First-principles data

At the r²SCAN+rVV10 level, Ag$_{5}$Hg [No. 65] shows a volume of 17.6 Å³ per atom.
According to r²SCAN+rVV10, LiAgGa$_{2}$S$_{4}$ [No. 82] has a volume of 20.5 Å³ per atom.
At the DFT (r2SCAN) level, Ti5Sn2 [C2/m] shows a volume of 18.2 Å³ per atom.
According to hybrid DFT (HSE06), Ba$_{15}$SrCu$_{32}$O$_{32}$ [No. 119] has a volume of 16.6 Å³ per atom.
At the r²SCAN+rVV10 level, In$_{2}$SnTe [No. 160] shows a volume of 36.0 Å³ per atom.
According to DFT (r2SCAN), TiTaCu [No. 129] has a volume of 15.5 Å³ per atom.
At the r²SCANh level, Zn12Mo11TeO48 [C2] shows a volume of 10.8 Å³ per atom.
According to r²SCAN0, Ba$_{23}$Sr$_{8}$CdO$_{32}$ [No. 123] has a volume of 19.8 Å³ per atom.
At the DFT (r2SCAN) level, Sr2Pd5Zn4 [Fmmm] shows a volume of 19.5 Å³ per atom.
According to DFT (r2SCAN), Ag2CdSiTe4 [I-42m] has a volume of 31.6 Å³ per atom.
At the DFT (r2SCAN) level, KGe$_{2}$N$_{3}$ [No. 36] shows a volume of 13.1 Å³ per atom.
According to DFT (r2SCAN), NiZn$_{4}$ [No. 87] has a volume of 12.9 Å³ per atom.
At the DFT (r2SCAN) level, Ti3C [Immm] shows a volume of 14.6 Å³ per atom.
At the hybrid DFT (HSE06) level, pyrochlore Sm$_{2}$Sn$_{2}$O$_{7}$ shows a volume of 13.2 Å³ per atom.
According to rVV10, Ge$_{2}$Te [No. 63] has a volume of 29.4 Å³ per atom.
At the DFT (r2SCAN) level, SrMg$_{5}$ [No. 51] shows a volume of 28.1 Å³ per atom.
According to DFT (r2SCAN), CrNi$_{14}$Ge [No. 123] has a volume of 10.8 Å³ per atom.
At the DFT (r2SCAN) level, Mn$_{2}$FeAl$_{3}$ [No. 12] (no spin) shows a volume of 12.1 Å³ per atom.
According to r²SCAN+D4, As$_{8}$Te$_{3}$ [No. 166] has a volume of 24.6 Å³ per atom.
At the r²SCAN+rVV10 level, TlCl$_{2}$ [No. 88] shows a volume of 30.5 Å³ per atom.
According to r²SCAN+rVV10, InTeSe [No. 14] has a volume of 30.7 Å³ per atom.
According to B3LYP, Zn$_{15}$SnO$_{16}$ [No. 8] (no spin) has a volume of 12.7 Å³ per atom.
According to optB88-vdW, 2H-WSe2 [P63/mmc] has a volume of 21.2 Å³ per atom. In the lab, it shows a volume of 20.26 Å³/atom (diffraction).
According to DFT (r2SCAN), CaCuAs [No. 194] has a volume of 19.8 Å³ per atom.
According to r²SCAN+rVV10, Ag4Sn3Se8 [R-3m] has a volume of 24.5 Å³ per atom.
At the DFT (PBEsol) level, In$_{7}$ZrV$_{8}$O$_{32}$ [No. 12] shows a volume of 13.6 Å³ per atom.
At the DFT (r2SCAN) level, Ti$_{6}$CN$_{5}$ [No. 12] shows a volume of 9.6 Å³ per atom.
At the DFT (r2SCAN) level, Cu$_{2}$MgO$_{4}$ [No. 88] shows a volume of 9.6 Å³ per atom.
At the hybrid DFT (HSE06) level, Sr$_{8}$Cu$_{15}$InO$_{16}$ [No. 12] shows a volume of 15.7 Å³ per atom.
According to rev-vdW-DF2, AlSe [No. 160] has a volume of 25.1 Å³ per atom.
According to r²SCAN+rVV10, N2S3O5 [P21/c] has a volume of 13.9 Å³ per atom.
According to DFT (r2SCAN), Hf$_{3}$Ni$_{7}$ [No. 2] has a volume of 13.2 Å³ per atom.